Cu2MoSe4 (Aem2) by rev-vdW-DF2 (remark: doubtful: it relaxed to a cell whose proportions differ from the given one's by over 8%) → atomic volume 21.9 A^3/atom
Pd4CdO8 (R-3m, rhombohedral) by MGGAC → density of states N(E) averaged over approximately EF ± 0.4 eV 0.633 states/eV per atom
SrNiYTaO6 (F-43m, cubic) by DFT-PBEsol → highest spin magnetic moment among all atomic sites 1.590 μB
L12 Ni3Sn (Pm-3m), +1% biaxial strain in the (001) plane by PBEsol+SOC → computed E_gap 0.00 eV [measured: unstrained Ni3Sn (P63/mmc): band gap = 0 eV (a metal, no gap)]
Sr2In2O2S3 (C2/m) by MACE-MPA-0 (machine-learned potential) → wavenumber of the lowest-lying optical phonon at the Brillouin zone centre (negative if imaginary) 73.85 cm⁻¹
cobalt(III) oxyfluoride (CoOF) (P4_12_12, tetragonal) by DFT-r2SCAN (remark: not the ground state) → density of states N(E) averaged over approximately EF ± 0.4 eV 0.323 states/eV per atom, electron spin polarization in an energy window around EF -35.26 %, highest spin magnetic moment among all atomic sites 1.767 μB
NbSTe (Imma, orthorhombic) by AM05 → density of states N(E) averaged over approximately EF ± 0.2 eV 0.491 states/eV per atom
Mg5Zr4 (I4/mmm) by AM05 → density of states N(E) averaged over approximately EF ± 0.2 eV 0.716 states/eV per atom
MnAu3Mg (P2_1/m, monoclinic) by PBEsol+DMFT → computed E_gap 0.00 eV
Nb3W4Mo (I4/mmm) by SOGGA → density of states N(E) averaged over approximately EF ± 0.4 eV 0.515 states/eV per atom
ThSi2-type yttrium disilicide by TM → ΔHf -0.69 eV atom⁻¹
CaRh3Ga2 (P6/mmm, hexagonal) by DFT-PBEsol → density of states N(E) averaged over approximately EF ± 0.2 eV 0.531 states/eV per atom
YNiAl3 (Pnma, orthorhombic), uniaxial [010] strain of +1.5% by DFT-r2SCAN → longest center-to-vertex distance in the Y coordination polyhedron 3.326 Å, average Poisson strain -0.329 %
NiAl (R-3m) by LDA (VWN) → computed E_gap 0.00 eV [measured: NiAl (CsCl structure, Pm-3m): band gap = 0 eV (metallic, no gap)]
PbHg2ZnSe4 (Pm) by DFT-HSE06 (remark: doubtful) → computed minimum direct band gap 0.774 eV
Ti2NiAl3 (R-3m, rhombohedral) by DFT (LDA) (remark: doubtful: it includes the strain energy of another functional's geometry) → ΔHf -0.48 eV atom⁻¹
Mg4Sn3S7 (Imm2, orthorhombic), 0.5 GPa by r2SCAN+D3(BJ)-ATM → computed minimum direct band gap 0.829 eV
PtCuF4 (Immm, orthorhombic), uniaxial [100] strain of +1.5% by DFT-PBEsol → computed E_gap 0.00 eV
Au4Mg3 (Immm) by DFT-r2SCAN → atomic volume 17.5 A^3/atom
PuAl3 (R-3m) by MACE-MPA-0 (machine-learned potential) (remark: not the ground state) → atomic volume 19.4 A^3/atom
BaSn5 (P6/mmm) by HISS → atomic volume 29.9 A^3/atom
CdHfN2 (I41/amd), on the lattice of ZnHfN2 by DFT-r2SCAN → average nearest-neighbor distance ⟨dNN⟩ 2.148 Å, mean bond length between the Cd site and its 4 nearest neighbours 2.186 Å
MnNiF6 (R-3, rhombohedral) by BLYP → highest spin magnetic moment among all atomic sites 2.752 μB
ZnNbVO6 (Cm, monoclinic) by DFT-PBEsol → computed minimum direct band gap 2.309 eV
V2PtNi3 (P4/mmm, tetragonal), keeping the V2FeNi3 lattice by LDA+SOC → density of states N(E) averaged over approximately EF ± 0.2 eV 1.098 states/eV per atom
Ni12Ag3Sn (P4/mmm, tetragonal) by DFT-r2SCAN (remark: doubtful) → ΔHf 0.17 eV atom⁻¹
IrCu8 (I4/mmm) by DFT-PBEsol → ΔHf 0.05 eV atom⁻¹
Ag3TeSe4 (Cmmm, orthorhombic) by PET-OMat-S (machine-learned potential) (remark: doubtful: the cells may differ in a second way, such as a distortion that only some of them made, so their differences needn't come from the stated change) → atomic volume 22.6 A^3/atom
Ba4Zn2N2AsP (Pm, monoclinic) by DFT-HSE06 → ΔHf -0.82 eV atom⁻¹
NbMnCoPt (Pmmm, orthorhombic) by GAM → magnetic moment per atom 0.71 μB/atom
FrKAlAgCl6 (F-43m) by DFT-PBEsol → electron effective mass m* 0.31 m_0
diiron carbide (Fe2C) (I4/mcm, tetragonal), 12 GPa by BEEF-vdW → density of states N(E) averaged over approximately EF ± 0.2 eV 0.793 states/eV per atom, electron spin polarization in an energy window around EF -38.82 %, highest spin magnetic moment among all atomic sites 1.842 μB, magnetocrystalline anisotropy energy E_MCA (positive favors an easy axis) -0.020 meV/atom, MAE per unit volume (positive for easy-axis anisotropy) -0.374 MJ/m³, element-resolved orbital moment for the most magnetic element 0.032 μB